Computed values

1. Ga₃P₂Sb (space group No. 119): PET-OMAD-S (machine-learned potential) (remark: without LO-TO splitting) top zone-centre optical mode 336 1/cm; vs observed: Ga3P2Sb (alloy, F-43m): highest zone-centre phonon = 335 cm⁻¹ (film, Raman scattering)
2. InB₃N₄ (space group No. 215): GFN1-xTB (tight binding) (remark: without LO-TO splitting) top zone-centre optical mode 892 1/cm
3. Ca2PI (space group R-3m), at 4 GPa: DFT-PBEsol (remark: without LO-TO splitting) top zone-centre optical mode 282 1/cm
4. Nowotny–Juza LiZnN, at 5 gigapascals: PET-MAD-S 1.6 (machine-learned potential) (remark: without LO-TO splitting) top zone-centre optical mode 509 1/cm
5. 3C-SiC (space group No. 216): DFT-PBEsol (remark: without LO-TO splitting) top zone-centre optical mode 786 1/cm; vs observed: highest zone-centre phonon = 797.5 cm⁻¹ (3C (zinc blende), 292 K, FTIR reflectance)
6. NiCuAl (space group I4mm): DFT-PBEsol (remark: without LO-TO splitting) top zone-centre optical mode 313 1/cm
7. ordered In₀.₂₅Al₀.₇₅As (space group No. 160): DFT-PBEsol (remark: without LO-TO splitting) top zone-centre optical mode 372 1/cm
8. TiVC₂ (space group No. 115): PET-MAD-S 1.6 (machine-learned potential) (remark: without LO-TO splitting) top zone-centre optical mode 703 1/cm
9. rock-salt KBr (space group No. 225): DFT (LDA) (remark: without LO-TO splitting) top zone-centre optical mode 131 1/cm; vs observed: KBr (Fm-3m): highest zone-centre phonon = 115 cm⁻¹ (film, far-infrared transmission)
10. TiWRuCu (space group No. 99): DFT-PBEsol (remark: without LO-TO splitting) top zone-centre optical mode 270 1/cm
11. cubic CdF₂, +2.25% (001) biaxial strain: DFT-PBEsol (remark: without LO-TO splitting) top zone-centre optical mode 319 1/cm; vs observed: unstrained CdF2 (Fm-3m): highest zone-centre phonon = 315 cm⁻¹ (300 K, Raman scattering)
12. Nb₄Si₂CN (space group No. 164): PET-MAD-S 1.6 (machine-learned potential) (remark: without LO-TO splitting) top zone-centre optical mode 562 1/cm
13. GaSb, +2% (001) biaxial strain: DFT-PBE (remark: without LO-TO splitting) top zone-centre optical mode 212 1/cm; vs observed: unstrained GaSb (zinc blende, F-43m): highest zone-centre phonon = 225.6 cm⁻¹ (Raman scattering)
14. CsCl-type Mg₀.₅Hg₀.₅: PET-OMAD-S (machine-learned potential) (remark: without LO-TO splitting) top zone-centre optical mode 164 1/cm
15. LiHF2 (space group R-3m): PET-OMAD-S (machine-learned potential) (remark: without LO-TO splitting) top zone-centre optical mode 1799 1/cm
16. hcp Re (space group P63/mmc), -3% biaxial strain in the (10-10) plane: DFT-PBEsol (remark: without LO-TO splitting) top zone-centre optical mode 153 1/cm
17. cooperite (PtS), at 10 gigapascals: DFT-PBEsol (remark: without LO-TO splitting) top zone-centre optical mode 516 1/cm
18. AlAs, uniaxial [001] strain of +4.5%: DFT-PBE (remark: without LO-TO splitting) top zone-centre optical mode 341 1/cm; vs observed: unstrained AlAs (zinc blende, F-43m): highest zone-centre phonon = 363 cm⁻¹ (Raman)
19. rock-salt PbSe, -2.4% (001) biaxial strain: GFN1-xTB (tight binding) (remark: without LO-TO splitting) top zone-centre optical mode 47 1/cm; vs observed: unstrained PbSe (Fm-3m): zone-centre TO phonon = 43.6 cm⁻¹ (far-infrared reflection)
20. RuNbCN (space group No. 160): PET-OMat-S (machine-learned potential) (remark: without LO-TO splitting) top zone-centre optical mode 684 1/cm
21. CsCl-type LuAu, +1.5% (001) biaxial strain: DFT-r2SCAN (remark: without LO-TO splitting) top zone-centre optical mode 84 1/cm
22. Sc₂GaN₃ (space group No. 164): DFT-PBEsol (remark: without LO-TO splitting) top zone-centre optical mode 647 1/cm
23. TiRe (space group Pm-3m): PET-OMAD-S (machine-learned potential) (remark: without LO-TO splitting) top zone-centre optical mode 278 1/cm
24. InAl₂P₂As (space group No. 119): PBE+D3 (remark: without LO-TO splitting) top zone-centre optical mode 421 1/cm
25. HfTaC₂ (space group No. 123): DFT-PBEsol (remark: without LO-TO splitting) top zone-centre optical mode 645 1/cm
26. NiAs-type PtSn, at 4 gigapascals: DFT-PBEsol (remark: without LO-TO splitting) top zone-centre optical mode 200 1/cm
27. TiN, uniaxial [111] strain of +2.4%: PET-OMAD-S (machine-learned potential) (remark: without LO-TO splitting) top zone-centre optical mode 525 1/cm
28. ε-ZrH2 (space group I4/mmm): DFT-PBEsol (remark: without LO-TO splitting) top zone-centre optical mode 1303 1/cm
29. CaGeO₃ (space group No. 167): DFT-PBEsol (remark: without LO-TO splitting) top zone-centre optical mode 795 1/cm
30. ordered In₀.₂₅Al₀.₇₅P (space group No. 121): PET-OMAD-S (machine-learned potential) (remark: without LO-TO splitting) top zone-centre optical mode 437 1/cm
31. ordered Zr₀.₅Hf₀.₅NbN₂ (space group No. 187): DFT-r2SCAN (remark: without LO-TO splitting) top zone-centre optical mode 644 1/cm
32. Hf₂TaC₃ (space group No. 164): PET-OMAD-S (machine-learned potential) (remark: without LO-TO splitting) top zone-centre optical mode 658 1/cm